Simulation summary

ZnGeO₂ (Cmc2₁), under 1.5 GPa pressure by mBJ => computed band gap Eg 2.57 eV
W₃ReS₂Se₆ (P3m1) by GFN1-xTB (tight binding) (remark: doubtful: it relaxed to a cell whose proportions differ from the given one's by over 8%) => average DOS within approximately ±0.4 eV of the Fermi level 0.273 states/eV per atom
Pb2ZrTiO6 (Pmm2) by DFT (PBE) => lowest Γ-point phonon frequency excluding acoustic modes (imaginary reported as negative) 45.87 cm^-1
CaLa₂FeO₆ (R-3), +1% [0001] uniaxial strain by DFT (PBE) => total magnetic moment per atom 0.20 μ_B/atom
GaAl2P3 (P3m1), on the lattice of GaAl2As3 by HSE06@PBE => computed band gap Eg 2.24 eV
IrPt₂Ni₅Si₈ (Pm), +1.2% equibiaxial strain in (001) by DFT (PBEsol) => longest Ni–neighbour distance in the first coordination sphere 2.803 Å, εzz (z normal to the (001) plane) -0.816 %
gamma-InSe (R3m), at 4.5 GPa by r2SCAN+D3(BJ) => mean atomic volume 26.4 Å³ per atom
ZrNi3 (Pm-3m) by AM05 => mean atomic volume 12.6 Å³ per atom [experiment: ZrNi3 (P63/mmc): volume = 13.27 Å³/atom (diffraction)]